Crystal	Symmetry	Case	Method	Remark	Result	measured
cobalt manganese selenide CoMnSe2	I-42d	transition: Curie	r²SCAN fit to orders, Monte Carlo	-	TC (energy-mapping method) 314 K	-
strontium cobalt oxide SrCoO2	P4/nmm	-	DFT-r2SCAN	-	strain ε of the best symmetry-retaining coincidence lattice with Ni(001) 6.1 %; area of the smallest cell lattice-matched to nickel (001) to within 2% 54 Å²; misfit strain for the best simple symmetry-preserving match to Ni(001) 6.1 %; misfit strain for the best simple lattice match to Ni(001) 6.1 %	-
rock-salt LiCl	Fm-3m	partner: Li(001)	DFT-r2SCAN	-	work of adhesion at the interface with Li(001) calculated with the r2SCAN functional 0.24 J m⁻²	-
chromium vanadium oxide CrVO3	R-3	-	r²SCAN+U	-	net magnetic moment μ 0.00 μB/atom	-
potassium cobalt oxide KCoO2	P4/nmm	-	DFT-r2SCAN	-	atomic volume 14.2 Å³/atom	volume = 14.36 Å³/atom (diffraction)
NiMnN	P4/mmm	-	DFT-r2SCAN	-	net magnetic moment μ 0.00 μB/atom	-
cubic perovskite MnCsCl3	-	-	r²SCAN+U+rVV10	-	misfit strain for the best symmetry-preserving match to ZnO(0001) 3.8 %; minimal coincident interface area (MCIA) with ZnO(0001) at 2% tolerance 102 Å²; misfit strain for the best simple symmetry-preserving match to Ni(001) 3.8 %; strain ε at the optimal simple lattice match with ZnO(0001) 3.8 %	-
CaZnC2O6	I-42d	-	DFT-r2SCAN	-	atomic volume 11.4 Å³/atom	-
manganese molybdenum chloride MnMo2Cl6	P42/mmc	-	r²SCAN+U	-	misfit strain for the best simple symmetry-preserving match to Ni(001) 0.8 %	-
neodymium manganese silicide NdMn2Si2	I4/mmm	-	DFT-r2SCAN	-	atomic volume 17.8 Å³/atom	volume = 17.17 Å³/atom (diffraction)
Mn-Co-Be compound MnCo4Be	P4/nmm	-	DFT-r2SCAN	-	density 7.85 g/cm3; E_coh 4.39 eV per atom; N(EF) 0.42 per eV per atom	-
MoBeK6O4F6	R3m	-	DFT-r2SCAN	-	density 2.80 g/cm3; E_hull (compound itself excluded from the hull) 32 meV/atom; E_coh 4.53 eV per atom	-
Co-Fe-Al compound Co2FeAl	Fm-3m	-	DFT-r2SCAN	-	density 7.36 g/cm3; E_hull (compound itself excluded from the hull) -8 meV/atom; E_coh 4.82 eV per atom; N(EF) 0.23 per eV per atom	-
ZnLuPO	R-3m	-	DFT-r2SCAN	-	net magnetic moment μ 0.00 μB/atom	-
CoLaO2F	P4/mmm	-	DFT-r2SCAN	-	calculated min. direct gap 0.79 eV	-
Mn-Ni-Zn compound MnNiZn	P-4m2	-	DFT-r2SCAN	the magnetic order is undecided	net magnetic moment μ 1.45 μB/atom	-